Calculated properties

[HSE06 on r²SCAN geometries] amorphous Ga-Zn oxide (Ga:Zn = 1:2), Zn atom (bonded to 4 O; 3.07 Å from the defect) at an O vacancy holding one H (charge +1; as H on metal; the missing O was bonded to 4 Zn; nearest metals Zn at 1.7 Å, Zn at 2.0 Å, Zn at 2.2 Å, Zn at 2.7 Å and Zn at 3.2 Å) (remark: such values missed their lab check; a learned potential made the glass): zinc-67 quadrupolar coupling C_Q = 34.4 MHz
[r2SCAN] B4C4Nb7 [Immm], lattice parameters a < b < c: a-axis lattice constant = 3.148 Å, b lattice parameter = 3.225 Å, c = 32.300 Å [measured: a = 3.154, b = 3.217, c = 32.261 Å (diffraction, on the paper's own axes)]
[PBEsol ΔSCF on r²SCAN geometries] 4H-CSi [P6_3mc], Mg-Be pair (MgSi–BeSi), 4H polytype, charge -2, on the Si site with 4 C at 1.88 to 1.89 Å, atom: Mg with 4 C at 2.07 to 2.18 Å, part of the defect (remark: such values missed their lab check, which had only other elements; the ground state's spin is unsure; the frozen core may make Mg's shifts 10 to 20% too large; less sure, as charge may have moved towards the hole): Mg 2p core-level binding energy shift relative to substitutional Mg on the Si site in charge state -2 = 0.56 eV
[HSE06] oxygen interstitial (O_i) in amorphous In-Ga oxide with In:Ga = 1:1, site whose relaxed q = 0 state is a peroxy group, bonds in Å: first O to Ga 1.90, In 2.18 and In 2.53, second O to In 2.13 and 2.43 (remark: a learned potential made the glass; not checked against measurements, and a related check on crystals missed; the RPA puts such levels lower in energy; one site in one model): transition level (0/2-) below Ec = 1.13 eV
[r²SCAN on HSE06 geometries] A-La2O3, vacancy-Si pair (VO–SiLa), charge 0, spin 1/2, on the O site with 4 La at a mean 2.39 Å, about Cs symmetry, nucleus: O with 4 La at 2.36 to 2.41 Å, 4.66 Å from the atom with the most spin (remark: this charge is never the stable one; the sign means little, as η is near 1): CQ(¹⁷O) = -0.54 MHz
[rev-vdW-DF2//r²SCAN+rVV10] α-cristobalite SiO2(101) with a surface F concentration of 4.9 × 10¹⁴ atoms/cm², etch step (*O)2SiF2 + HF(g) + NH3(g) → (*O)SiF3 + *OH + NH3(g) (HF breaking the Si-O back bond, with NH3 as the proton's relay; once the site has reacted with 1 HF), supercell cross-section 1.63 nm² (remark: not checked against measurements): total adsorption energy of the two co-adsorbed reactants (negative for exothermic adsorption) = -1.01 eV, overall reaction energy (isolated reactants to isolated products) = -0.29 eV, net energy change from separated reactants to separated products at the best site located = -0.46 eV, energy change on forming the adsorbed products from the separated reactants = -1.16 eV, desorption energy of the gas-phase product = 0.87 eV
[r²SCAN with HSE06 band edges] ordered Ga0.25Al0.75P [P-43m], Al-site Mg (MgAl), alloy with an ordered atomic arrangement (remark: a further charge may be stable; this method missed its lab check): maximum stable charge state, q_max = 0.00 e, q_min (lowest stable charge state) = -1 e
[ωB97X-D3(BJ)] gas-phase ligand exchange Mo(CH2CHCH2)Cp(CO)2 + AlI3 → MoCpI(CO)2 + Al(CH2CHCH2)I2: 298 K reaction entropy at 1 bar = 44.9 J/(mol K), ΔZPE_rxn = -6.5 kJ mol⁻¹
[LAK on r²SCAN geometries] amorphous In-Ga mixed oxide with a molar In-to-Ga ratio of 1:2, O atom (bonded to 3 Ga; 3.70 Å from the defect) at interstitial H (charge +1; as a hydroxyl; nearest metals Ga at 2.5 Å, Ga at 2.7 Å, Ga at 2.7 Å, In at 2.7 Å and Ga at 3.3 Å) (remark: such values missed their lab check; a learned potential made the glass): electric quadrupole coupling constant C_Q of the O-17 nucleus = 4.97 MHz
[r²SCAN+rVV10] rutile TiO2/SnO2 (101) superlattice, repeated bilayer of 1 and 3 cation planes, free of stress, Pc, expressed in the ideal rutile basis (remark: this method missed its lab check; undoped rutile TiO2 comes out much too soft): ω_soft (E ∥ a) = 229 1/cm, soft-mode wavenumber along b = 95 1/cm, wavenumber of the soft transverse optical phonon polarised along c = 402 1/cm, soft-mode fraction of the ionic dielectric constant along a = 0.25, ratio of the soft-mode dielectric strength to the ionic permittivity along b = 0.41, soft-mode fraction of the ionic dielectric constant along c = 0.21
[r²SCAN on HSE06 geometries] monoclinic O2Zr, Zr-site Pd (PdZr), charge +1, spin 1/2, about C1 symmetry, nucleus: Zr with 7 O at 2.03 to 2.39 Å, 2.39 Å from the atom with the most spin (remark: not checked against measurements; a lower, rearranged state exists): quadrupolar coupling constant of ⁹¹Zr = -41.6 MHz
[r2SCAN] amorphous Ga-Zn mixed oxide with a molar Ga-to-Zn ratio of 1:1, O atom (bonded to 2 Ga and 1 Zn; 2.82 Å from the defect) at interstitial H (charge +1; as a hydroxyl; nearest metals Ga at 2.4 Å, Zn at 2.6 Å, Zn at 2.9 Å, Ga at 3.2 Å and Zn at 3.2 Å) (remark: such values missed their lab check; a learned potential made the glass; includes a lasting rearrangement of the glass): electric quadrupole coupling constant C_Q of the O-17 nucleus = 5.52 MHz, asymmetry ηQ of the quadrupole coupling tensor = 0.39